Within DFT-r2SCAN, Co2BeSi [Fm-3m] is found to have a maximum local magnetic moment of 0.40 Bohr magnetons, a μ0M of 0.00 T, a magnitude of the spin polarization at the Fermi level of 0.00 % and a ferromagnetic stabilization energy relative to the lowest competing magnetic order of -11 meV per magnetic atom.
Within DFT-r2SCAN, Ge₁₁Ir₅O₃₂ [Pmm2, #25] is found to have a maximum local magnetic moment of 0.32 Bohr magnetons, a μ0M of 0.01 T and a magnitude of the spin polarization at the Fermi level of 7 %.
Within DFT-HSE06, Ni3V2O8 [R-3m] is found to have a maximum local magnetic moment of 1.71 Bohr magnetons, a μ0M of 0.00 T and a ferromagnetic stabilization energy relative to the lowest competing magnetic order of -2 meV per magnetic atom. Measurements on Ni3V2O8 (Cmce) find an ordered moment of 2.28 μB (single crystal, for Ni, 0.1 K, single-crystal neutron diffraction).
FeAsO4 [P-1] was studied in r²SCAN+U, where its maximum local magnetic moment equals 3.89 Bohr magnetons, its μ0M equals 0.00 T and its ferromagnetic stabilization energy relative to the lowest competing magnetic order equals -26 meV per magnetic atom. In the lab, FeAsO4 (P21/c) shows an ordered moment of 4.01 μB (for Fe, 4.2 K, time-of-flight neutron powder diffraction).
EuGe₁₆Te₃₁ [P1, #1] was studied in HSEsol (remark: the magnetic order is undecided), where its maximum local magnetic moment equals 6.92 Bohr magnetons and its μ0M equals 0.05 T.
Within r²SCAN+U+rVV10, the iron chromium oxide Fe₂Cr₃O₁₂ [P2₁/c, #14] is found to have a maximum local magnetic moment of 3.96 Bohr magnetons, a μ0M of 0.00 T and a ferromagnetic stabilization energy relative to the lowest competing magnetic order of -11 meV per magnetic atom.
Mn₈Co₁₅AuSn₈ intermetallic [F-43m, #216] was studied in DFT-r2SCAN, where its maximum local magnetic moment equals 3.47 Bohr magnetons, its μ0M equals 1.15 T, its magnitude of the spin polarization at the Fermi level equals 40 % and its ferromagnetic stabilization energy relative to the lowest competing magnetic order equals 96 meV per magnetic atom.
Within DFT-r2SCAN, MnVO3 [P-1] is found to have a maximum local magnetic moment of 3.91 Bohr magnetons, a μ0M of 0.00 T and a ferromagnetic stabilization energy relative to the lowest competing magnetic order of -12 meV per magnetic atom.